DFT results

Hf2 In1 Pd2 (#127) was studied in DFT-PBE, where its K0 equals 134 GPa.

Experiment gives YCrO4 (I41/amd) a bulk modulus of 136 GPa (zircon, powder, 300 K, high-pressure XRD). zircon-type yttrium chromate(V) was studied in r²SCAN+U, where its K0 equals 138 GPa.

B2 Re1 W1 (#109) was studied in DFT-r2SCAN, where its K0 equals 368 GPa.

Within DFT-r2SCAN, LiAlSiC2 (P3m1) is found to have a K0 of 111 GPa.

Li1 Lu1 S2 (#166) was studied in DFT-PBE, where its K0 equals 51 GPa.

TiFeSi (Pnma) was studied in DFT-r2SCAN, where its K0 equals 161 GPa.

GdOsB2 (Pnma) was studied in DFT-PBE, where its K0 equals 200 GPa.

Co2CrTe4 (C2/m) was studied in DFT-r2SCAN, where its K0 equals 64 GPa.